YFeB (P4/nmm), (001) in-plane biaxial strain of +2%
functional: MS1
remark: doubtful: it relaxed to a cell whose proportions differ from the given one's by over 8%
volume: 16.3 Å³/atom

KAsZr$_{2}$O$_{6}$ (Amm2), at a pressure of 6 GPa
functional: r2SCAN
volume: 13.7 Å³/atom

tetradymite-type Sb$_{2}$SeTe$_{2}$, (11$\bar{2}$0) in-plane biaxial strain of -1%
functional: PET-OMAD-S+D3(BJ) (machine-learned potential)
volume: 27.7 Å³/atom
measured: unstrained Sb2SeTe2 (R-3m): volume = 30.32 Å³/atom (302 K, diffraction)

K2RbAsF6 (Fm-3m)
functional: r2SCAN
volume: 19.8 Å³/atom

C22H14 (P-1)
functional: SCAN+rVV10
volume: 8.9 Å³/atom
measured: volume = 9.68 Å³/atom (293 K, diffraction)

monoclinic niobium ditelluride (C2/m)
functional: MS-B86bl
volume: 27.1 Å³/atom
measured: volume = 26.20 Å³/atom (diffraction)

Pt$_{3}$AuSi$_{6}$ (R$\bar{3}$m)
functional: BEEF-vdW
volume: 17.0 Å³/atom

Fe$_{3}$Ir (P6$_{3}$/mmc), (0001) in-plane biaxial strain of -1.5%
functional: PBEsol
volume: 10.7 Å³/atom

Ba2ZnWO6 (Fm-3m)
functional: LDA+U
volume: 12.8 Å³/atom
measured: volume = 13.37 Å³/atom (diffraction)

CuBiW$_{2}$O$_{8}$ (P1), at a pressure of 5 GPa
functional: PBEsol
volume: 12.5 Å³/atom
measured: CuBiW2O8 (P1) at ambient pressure: volume = 13.12 Å³/atom (diffraction)

ordered SrSn$_{0.5}$Ge$_{0.5}$O$_{3}$ (C2/m)
functional: optB88-vdW
volume: 12.7 Å³/atom

ordered Ba$_{0.5}$Ca$_{0.5}$Cu$_{4}$P$_{2}$ (C2/m), (100) in-plane biaxial strain of -0.75%
functional: r2SCAN
volume: 16.2 Å³/atom

ordered BeS$_{0.5}$Se$_{0.5}$ (I$\bar{4}$2d), (100) in-plane biaxial strain of -3%
functional: PBEsol
volume: 14.9 Å³/atom

MnFe2MgN (P4/mmm)
functional: r2SCAN
remark: doubtful: it relaxed to a cell whose proportions differ from the given one's by over 8%
volume: 12.1 Å³/atom

Hf$_{2}$Nb$_{3}$WN$_{6}$ (Amm2)
functional: SevenNet-0 (machine-learned potential)
volume: 11.1 Å³/atom

tungsten diselenide (P$\bar{6}$m2), at a pressure of 8 GPa
functional: r²SCAN+rVV10
volume: 19.9 Å³/atom
measured: WSe2 (P63/mmc) at ambient pressure: volume = 20.26 Å³/atom (diffraction)